Simulation summary

Task: estimate the PBE+U result for ordered Zr0.5Hf0.5O2 (space group I-4m2) (at the lattice parameters of ZrTiO4).
Answer: calculated minimum direct band gap 4.321 eV

Task: estimate the HSE06@PBE result for SbI3 (space group P63) (uniaxial strain ε = -3.6% along [11-20]).
Answer: calculated minimum direct band gap 2.436 eV
Measurements on unstrained SbI3 (R-3) find a band gap of 2.2 eV.

Q: What does HSE06 give for WMoS4 (space group P-6m2)?
A: The calculated minimum direct band gap is 2.100 eV.
Experimentally, Mo0.5W0.5S2 (alloy, 2H, P63/mmc) has a smallest direct gap of 1.94 eV (80 K, reflectance spectroscopy).

Q: What does MS2 give for hydrophilite (CaCl2)?
A: The calculated minimum direct band gap is 6.171 eV.
As measured, it has a band gap of 10.5 eV (single crystal, XPS and quantum yield).